First-principles data

PBE0 gives Ag2CdHfSe2Te2 (Fmm2, orthorhombic) a calculated Eg of 2.10 eV. GGA-PBEsol gives LaB2C2 (I4/mcm) (on the lattice of YB2C2) a calculated Eg of 0.00 eV. HSE06 hybrid DFT gives Al2CTe (I-42d, tetragonal) a calculated Eg of 1.41 eV. optB88-vdW predicts that MoRu2Ag intermetallic (P4/mmm, tetragonal) has a calculated Eg of 0.00 eV. HSE06 hybrid DFT gives TiV2MoO6 (R3) (+2.4% biaxial strain in the (11-20) plane) (remark: doubtful) a calculated Eg of 0.78 eV. r2SCAN meta-GGA predicts that CaO2 (C2/c) (-1.5% biaxial strain in the (001) plane) has a calculated Eg of 3.56 eV. AM05 predicts that Hf3Fe2Ni (P4/mmm) has a calculated Eg of 0.00 eV. HSE06 hybrid DFT predicts that Ni2CuAl (Pmmm) has a calculated Eg of 0.00 eV. GGA-PBEsol predicts that the rubidium thallium indium chloride RbTlIn2Cl4 (P2/m, monoclinic) has a calculated Eg of 1.91 eV. B3LYP predicts that SrLaI5 (C2/c) has a calculated Eg of 3.64 eV. HISS gives SiAs (I4mm, tetragonal) (at the lattice parameters of GeAs) a calculated Eg of 0.00 eV. As measured, unstrained SiAs (C2/m) has a band gap of 1.45 eV (powder, diffuse reflectance). r2SCAN meta-GGA predicts that MgCuZn2 intermetallic (Cmmm, orthorhombic) has a calculated Eg of 0.00 eV. r2SCAN+SOC gives SrRhGe3 (I4mm) a calculated Eg of 0.00 eV. rVV10 gives ZrReSeTe3 (P3m1, trigonal) a calculated Eg of 0.00 eV. GLLB-SC gives Mg2SeTe (R3m, rhombohedral) (-2.4% isotropic strain within the (0001) plane) a calculated Eg of 3.46 eV. HSEsol gives BaPtSn intermetallic (P-6m2, hexagonal) a calculated Eg of 0.00 eV. HSE06 hybrid DFT gives Ti6HfNb2In3 intermetallic (Cmmm, orthorhombic) (-1.2% isotropic strain within the (001) plane) a calculated Eg of 0.00 eV. AM05 predicts that the zinc oxide ZnO (R3m, rhombohedral) (uniaxially strained by +1.5% along [0001]) has a calculated Eg of 0.73 eV. Experiment gives unstrained ZnO (phase not stated) a band gap of 3.37 eV (direct, bulk, approximate). evGW0@r2SCAN gives the scandium silver oxide ScAgO2 (P6_3/mmc, hexagonal) (at 4 gigapascals) a calculated Eg of 3.95 eV. When ScAgO2 (R-3m) at ambient pressure is measured, the optical gap is 3.8 eV (powder, diffuse reflectance). HSE06 hybrid DFT predicts that CdC2N2Se2 (C2/c, monoclinic) has a calculated Eg of 3.41 eV. HSE06 hybrid DFT gives Cd3Zn2S4Te (R3m, rhombohedral) a calculated Eg of 1.16 eV. HSE06 hybrid DFT gives ZnSn2C3N6 (C2/m, monoclinic) (at 16 gigapascals) a calculated Eg of 0.62 eV. HSE06 hybrid DFT predicts that LuInO3 (Imma) has a calculated Eg of 3.32 eV. PBEsol+DMFT predicts that RhTeS2 (C2/m, monoclinic) has a calculated Eg of 0.00 eV. LAK predicts that NaRa2O6Br (Fm-3m) (-0.5% biaxial strain in the (001) plane) has a calculated Eg of 1.33 eV. r2SCAN meta-GGA gives SrYNO (P4/mmm, tetragonal) a calculated Eg of 0.97 eV. mTASK predicts that Li2O (P42/mnm) (started as P42/mnm) has a calculated Eg of 6.51 eV. In experiments on Li2O (Fm-3m), the band gap is 8.0 eV (single crystal). HISS predicts that NbAl intermetallic (P2_13, cubic) (at the lattice parameters of NbSn) has a calculated Eg of 0.00 eV. RS-DDH gives CaB2SiO6 (R-3, rhombohedral) (+2% isotropic strain within the (11-20) plane) a calculated Eg of 9.39 eV. GGA-PBEsol gives AgCu5 intermetallic (R32, rhombohedral) a calculated Eg of 0.00 eV. DFT-LDA predicts that Zn2TeSe (Cm, monoclinic) (+0.8% isotropic strain within the (001) plane) has a calculated Eg of 0.91 eV. When unstrained ZnSe0.5Te0.5 (alloy, F-43m) is measured, the band gap is 2.3 eV. DFT-LDA gives B2 RuSi (uniaxially strained by -3.6% along [111]) a calculated Eg of 0.00 eV. In the lab, unstrained RuSi (P213) shows a band gap of 0.26 eV (electrical transport).